DFT results

At the HSE06 hybrid DFT level, a neutral I-on-Br antisite in a sheet of Bi2O2BrI (24-atom cell) (remark: doubtful) shows an electron affinity of 4.7 eV. According to HSE06 hybrid DFT, ZrNbMn4 (space group P-3m1) has a magnetic moment of 1.8 μB per atom. According to HISS, Sn4GeTe5 (space group R-3m) (remark: doubtful) has a theoretical smallest direct gap of 0.196 eV. According to r2SCAN meta-GGA, the (11-20) facet of B5SbAs4 (space group R3m, No. 160) (thickness t = 5.2 Å) has a mean distance to the nearest neighbour of 2.061 Å, a distance between the film's outermost nuclei of 4.262 Å and a shortest distance between two atoms of 2.021 Å. According to GGA-PBEsol, the (11-20) surface of RuRh3Co2 (space group P3m1) (6.6 Å film) has a work function of 4.6 eV. At the GGA-PBEsol level, W2Ru5Ir (space group I4/mmm, No. 139) shows a density of states within about 0.4 eV of the Fermi level of 0.765 states/eV per atom. At the r2SCAN+D4 level, a two-dimensional structure of ordered In0.5Ga0.5Se (space group C2/m, No. 12) (1 ML) (remark: doubtful: it includes the strain energy of another functional's geometry) shows a formation energy of -0.6 eV per atom. According to PBEsol+SOC, the (11-20) facet of CoNi3 (space group R-3m, No. 166) (thickness t = 3.7 Å) has a magnetic moment of 1.0 μB per atom. At the PBEsol+DMFT level, the (111) facet of CrIr3 (space group Pm-3m, No. 221) (thickness t = 4.4 Å) shows a largest lasting moment of a d shell in the paramagnet of 0.987 μB, a largest instantaneous moment of a d shell of 2.346 μB and a mass enhancement of the quasiparticles of 1.305. According to rVV10, ordered NbSe0.75S1.25 (space group Cm, No. 8) has a volume of 21 Å³ per atom. At the r2SCAN+SOC level, Ti6PtTe2 (space group P-62m, No. 189) shows a density of states within about 0.4 eV of the Fermi level of 0.750 states/eV per atom. At the rev-vdW-DF2 level, a film with its surfaces parallel to the (110) planes of Sr2Ir (thickness ≈ 8 Å, Co substituted for the outermost Ir) shows a theoretical band gap of 0.0 eV. At the DFT-LDA level, ordered Hf0.5Zr0.5NbN2 (space group C2/m, No. 12) (remark: doubtful: it includes the strain energy of another functional's geometry) shows a formation energy of -1.8 eV per atom. According to DFT-LDA, the (010) surface of Pb4SnS5 (space group C2/m) (8.3 Å film) has a theoretical band gap of 1.0 eV. Experimentally, bulk Pb0.8Sn0.2S (alloy, Pnma) has a band gap of 1.22 eV (295 K, diffuse reflectance). According to MACE-MPA-0 (machine-learned potential), the (010) facet of TaMn2B4 (space group Immm, No. 71) (thickness t = 4.7 Å) has a surface energy of 3.1 J/m². According to GGA-PBEsol, the neutral fluorine vacancy (site 2 of 2) in Nb2F5 (space group Im-3m, No. 229) (supercell of 42 atoms, under niobium-rich conditions) has a formation energy of 2.0 eV.